## trigonal Sn3SeS5 (No. 156), -0.75% equibiaxial strain in (0001)
r²SCAN+D3(BJ) results
ε_zz (z normal to the (0001) plane): 0.568 %

## monoclinic In6P4SbAs (No. 8), +3% equibiaxial strain in (010)
PBEsol results
mean atomic volume: 28.4 Å3/atom

## hexagonal Ti2MgC (No. 194)
r2SCAN results
a: 3.092 angstrom
c-axis lattice parameter: 14.94 angstrom
calculated density: 3.546 g cm⁻³
mean nearest-neighbor separation: 2.355 angstrom

## hexagonal ScTe (No. 194), -0.8% equibiaxial strain in (0001)
HSE06 results
mean atomic volume: 24.8 Å3/atom
experiment: unstrained ScTe (P63/mmc): volume 24.71 Å³/atom (293 K, diffraction)

## wurtzite CdSe (No. 186), -1.5% axial strain in the [11-20] direction
HSE06 results
calculated lowest direct bandgap: 1.514 eV
experiment: unstrained CdSe (hexagonal, P63mc): band gap 1.74 eV

## hexagonal InAgHf (No. 194), lattice fixed to that of HfPdIn
r2SCAN results
DOS within ~0.2 eV of E_F: 0.609 states/eV per atom
directionally averaged bare plasma frequency: 5.004 eV
intraband plasma energy for polarisation parallel to the basal plane: 2.986 eV
Drude plasma frequency for light polarized along c: 7.569 eV
direction-averaged ρλ: 11.11 10⁻¹⁶ Ω m²
basal-plane ρλ: 28.79 10⁻¹⁶ Ω m²

## monoclinic HgAgPSe4 (No. 7)
PBEsol results
average electron effective mass: 0.10 m₀

## tetragonal LiNaTe (No. 131)
PBEsol results
Debye temperature derived from elastic moduli: 206.8 K

## stannite-type MnCu2GeSe4
vdW-DF2 results
magnetic moment: 0.54 μB/atom

## orthorhombic CN (No. 58), +0.5% equibiaxial strain in (010)
PBEsol results
calculated lowest direct bandgap: 4.399 eV

## KGaSnS4 (I-4), +1.5% biaxial strain in the (001) plane, other dimensions held
r²SCAN+D3(BJ) results
calculated lowest direct bandgap: 2.860 eV
experiment: unstrained KGaSnS4 (cubic, Pa-3): band gap 2.1 eV

## tetragonal SnPt2Rh (No. 123)
MACE-MPA-0 (machine-learned potential) results
VRH shear modulus G: 67.98 GPa
Young's modulus (Voigt–Reuss–Hill average): 182.9 GPa
elastic tensor component C11: 272.8 GPa
elastic tensor component C12: 178.7 GPa
elastic tensor component C13: 155.5 GPa
elastic tensor component C33: 257.9 GPa

## tetragonal InZnHf2 (No. 123)
r2SCAN results
a: 3.047 angstrom
c-axis lattice parameter: 8.402 angstrom
calculated density: 11.44 g cm⁻³
mean nearest-neighbor separation: 2.918 angstrom

## orthorhombic Sn2Ga4PtPdCa2 (No. 38)
HSE06 results
bulk modulus: 72 GPa

## AlB2-type MgB2
vdW-DF3-opt2 results
DOS within ~0.2 eV of E_F: 0.233 states/eV per atom
⟨v_F⟩: 8.404 10⁵ m/s

## hexagonal Mn3Ir3CrV (No. 187), -2% axial strain in the [11-20] direction
HSE06 results
calculated E_g: 0.00 eV